## LaAu2Ge2 [I4/mmm]
WC results
heat of formation: -0.66 eV per atom

## GaB₃N₂Sb₂ [No. 44]
r²SCAN+D4 results
near-Fermi-level density of states (DOS, window half-width ≈ 0.2 eV): 0.193 states/eV per atom

## CsRb₃K₂As₂ [No. 156], -2% uniaxial strain parallel to [0001]
DFT (LDA) results
near-Fermi-level density of states (DOS, window half-width ≈ 0.2 eV): 0.617 states/eV per atom

## BaAcGaO₄ [No. 107]
DFT (PBEsol) results
wavenumber of the lowest-lying optical phonon at the Brillouin zone centre (negative if imaginary): 84.96 cm⁻¹
average high-frequency dielectric constant: 4.735
isotropically averaged refractive index n(λ → ∞): 2.176

## MnFe2Ru [I4/mmm]
DFT (PBEsol) results
near-Fermi-level density of states (DOS, window half-width ≈ 0.2 eV): 1.498 states/eV per atom
mean Fermi speed: 3.398 10⁵ m/s
polycrystalline shear modulus in the Voigt-Reuss-Hill approximation: 165.1 GPa
aggregate Young's modulus Y (VRH): 422.6 GPa
c11: 448.8 GPa
c12: 260.1 GPa

## TiHfC2 [R-3m], on the lattice of TiVC2
DFT (r2SCAN) results
near-Fermi-level density of states (DOS, window half-width ≈ 0.2 eV): 0.120 states/eV per atom
direction-averaged ωp: 3.857 eV
unscreened plasma energy in the basal plane: 3.801 eV
bare c-axis plasma frequency ωp,c: 3.967 eV
direction-averaged ρλ: 25.01 10⁻¹⁶ Ω m²
ρλ figure of merit for basal-plane transport: 26.33 10⁻¹⁶ Ω m²

## ZrSi₂CGe₂ [No. 44], +1.5% (100) biaxial strain
DFT (PBEsol) results
remark: doubtful
strain energy Es: 6.215 meV per atom

## CaScZn4 [Pmmm], +2% biaxial strain in the (001) plane
PET-MAD-S 1.6 (machine-learned potential) results
remark: without LO-TO splitting
maximum zone-center phonon frequency (no LO-TO splitting): 218 cm⁻¹

## Ga₄P₂AsSb [No. 25]
hybrid DFT (HSE06) results
computed VBM–CBM gap: 1.11 eV

## CsNaZn₂P₂ [No. 164]
DFT (r2SCAN) results
heat of formation: -0.54 eV per atom

## CaAs₂ [No. 12]
rVV10 results
computed VBM–CBM gap: 0.00 eV

## Föppl-structure lithium peroxide, +2% (11-20) biaxial strain
HISS results
computed VBM–CBM gap: 5.47 eV
measured: unstrained LiO (P63/mmc): optical gap = 3.0 eV (powder, 295 K, UV/Vis diffuse reflectance)

## SrCaAgAs [No. 216]
DFT (PBEsol) results
longitudinal sound speed in the polycrystalline material: 4.001 km s⁻¹
polycrystalline transverse sound velocity: 2.309 km s⁻¹
Debye characteristic temperature from elastic data: 260.5 K

## Lu₃AgO₆ [No. 10]
DFT (PBEsol) results
remark: doubtful
average high-frequency dielectric constant: 6.026
isotropically averaged refractive index n(λ → ∞): 2.455

## Zn₂SnSiN₄ [No. 82]
DFT (LDA) results
mean atomic volume: 11.4 Å³ per atom

## HgPtCl₆ [No. 12], -1.5% uniaxial strain parallel to [001]
MACE-MPA-0+D3(BJ) (machine-learned potential) results
strain energy Es: 0.445 meV per atom
uniaxial stress (tension positive): -0.394 GPa

## AsF₃ (arsenic(III) fluoride) [No. 40]
BEEF-vdW results
remark: without LO-TO splitting
maximum zone-center phonon frequency (no LO-TO splitting): 643 cm⁻¹

## Ag2P2O7 [C2/m]
r²SCAN+rVV10 results
heat of formation: -1.58 eV per atom

## Be3ZnS3Te [R3m]
TASK results
computed smallest valence-to-conduction band gap at the same k-point: 2.708 eV

## L12 Ni₃Sn [No. 221], uniaxial strain ∥ [001]: +1.6%, transverse dimensions constant
DFT (r2SCAN) results
near-Fermi-level density of states (DOS, window half-width ≈ 0.2 eV): 0.677 states/eV per atom
mean Fermi speed: 1.482 10⁵ m/s
strain energy Es: 2.635 meV per atom
uniaxial stress (tension positive): 4.171 GPa

## ScZrGe₂As₂ [No. 99]
WC results
near-Fermi-level density of states (DOS, window half-width ≈ 0.2 eV): 0.510 states/eV per atom

## Sc₂HfRh₂ [No. 164]
DFT (r2SCAN) results
near-Fermi-level density of states (DOS, window half-width ≈ 0.2 eV): 0.593 states/eV per atom

## CsNaLiTaS₄ [No. 82], under 4 GPa pressure
DFT (r2SCAN) results
change in cell volume: -11.62 %

## Ba₂CdSeO₆ [No. 225]
mBEEF results
mean atomic volume: 13.9 Å³ per atom

## B8 magnesium telluride
DFT (r2SCAN) results
mean atomic volume: 26.3 Å³ per atom
measured: MgTe (P63mc): volume = 32.42 Å³/atom (diffraction)

## CdBe₂S₂Se [No. 44], -0.8% uniaxial strain parallel to [100]
DFT (PBEsol) results
static k value: 9.2

## Hg2AgAlS4 [I-42m]
PET-OMAD-S (machine-learned potential) results
wavenumber of the lowest-lying optical phonon at the Brillouin zone centre (negative if imaginary): 27.98 cm⁻¹

## MnCr2Se4 [P-1]
HSEsol results
remark: doubtful
magnetic moment per atom: 0.00 Bohr magnetons per atom

## Ge4Sn2S4TeSe [Cm], -0.5% biaxial strain in the (001) plane
DFT (r2SCAN) results
remark: doubtful: it relaxed to a cell whose proportions differ from the given one's by over 8%
strain energy Es: 0.232 meV per atom
avg. in-plane stress (+ = tension): -0.303 GPa

## SiO₂ (silicon dioxide) [No. 14], +1.5% (100) biaxial strain
DFT (PBEsol) results
strain energy Es: -0.404 meV per atom
avg. in-plane stress (+ = tension): 0.666 GPa

## YPdAs [No. 216]
DFT (PBEsol) results
computed smallest valence-to-conduction band gap at the same k-point: 0.310 eV

## Al3NP2 [Imm2], at 15 GPa
B1WC results
computed VBM–CBM gap: 0.75 eV